DFT results

1. PbZnTe2, free-standing 2D crystal, biaxial strain ε_∥ = -0.5%: AM05 (remark: doubtful) ionisation energy 5.4 eV
2. ordered MnS0.5Se0.5 in P4mm: PBE+rVV10L largest atomic spin magnetic moment 3.631 μB
3. GaAlSeS in P3m1, (0001) biaxial strain, ε = -1.2%: GW (G₀W₀@PBE) calculated minimum vertical band gap 3.075 eV
4. Ga4TeSeS2 in Amm2: AM05 (remark: doubtful: it includes the strain energy of another functional's geometry) E_f -0.3 eV per atom
5. GaInAsSb in R3m, at 1 GPa: RPBE V/N 30 Å3/atom
6. Al4GeSiS10 in Pmn21, -0.8% biaxial strain in the (001) plane: PBE harmonic mean of the directional hole effective masses 1.806 m_e, strain energy E_s 1.145 meV/atom, average in-plane stress (tensile positive) -0.834 GPa
7. ReRu in P3m1: r2SCAN calculated band gap 0.0 eV
8. InBPAs in Pmm2: PET-OMat-S (machine-learned potential) total energy with respect to the Pm-ordered phase -5.188 meV/atom
9. WMo3S6Se2 in Pm: GFN1-xTB (tight binding) (remark: doubtful: it relaxed to a cell whose proportions differ from the given one's by over 8%) softest optical mode frequency at q = 0 (negative if unstable) 21.11 cm⁻¹
10. L11 CuPt: PBE V/N 14 Å3/atom
11. CuBiPI in R3m: PET-OMat-S (machine-learned potential) (remark: without LO-TO splitting) highest-frequency Γ mode without LO–TO splitting 252 cm⁻¹
12. In2GaNAs2 in Imm2: PBE+D3(BJ) (remark: doubtful: it includes the strain energy of another functional's geometry) E_f 0.0 eV per atom
13. Co2OTe in P3m1: r2SCAN (remark: doubtful: it includes the strain energy of another functional's geometry) E_f -0.3 eV per atom
14. LaC6 in Pm-3m, at the lattice parameters of LaB6: PBEsol (remark: doubtful) DOS within ~0.2 eV of E_F 0.466 states/eV per atom
15. MgSnN2 in P3m1: LAK calculated band gap 0.2 eV; vs measured: MgSnN2 (alloy, Fm-3m): band gap = 2.3 eV
16. Zr3Co3Ge2Si in P-6: PET-OMat-S (machine-learned potential) V/N 15 Å3/atom
17. FeCoNi2B4 in Pm: SevenNet-l3i5 (machine-learned potential) (remark: without LO-TO splitting) highest-frequency Γ mode without LO–TO splitting 676 cm⁻¹
18. CuZr in Pm-3m, uniaxial strain ∥ [110]: -1.6%: PBE V/N 17 Å3/atom
19. ordered Cd0.8Mg0.2Se in I-4m2: r2SCAN E_f -0.9 eV per atom
20. Ca2FeMoO6 double perovskite, (010) biaxial strain, ε = -3%: PBEsol (remark: doubtful) V/N 10 Å3/atom; vs measured: unstrained Ca2FeMoO6 (P21/c): volume = 11.52 Å³/atom (diffraction)
21. SrO in P4/nmm: r2SCAN+rVV10 softest optical mode frequency at q = 0 (negative if unstable) 129.1 cm⁻¹
22. NbMoO5 in Amm2, -2.25% biaxial strain in the (001) plane, other dimensions held: PBEsol DOS within ~0.2 eV of E_F 0.320 states/eV per atom, electron spin polarization in an energy window around E_F -3.51 %, strain energy E_s 24.56 meV/atom, average in-plane stress (tensile positive) -13.14 GPa
23. ZnBi in Pbca: PET-OMat-S (machine-learned potential) V/N 28 Å3/atom; vs measured: ZnBi (P63mc): volume = 33.44 Å³/atom (diffraction)
24. Y2Se2HI in Pmm2: r2SCAN average electron effective mass 0.37 m_e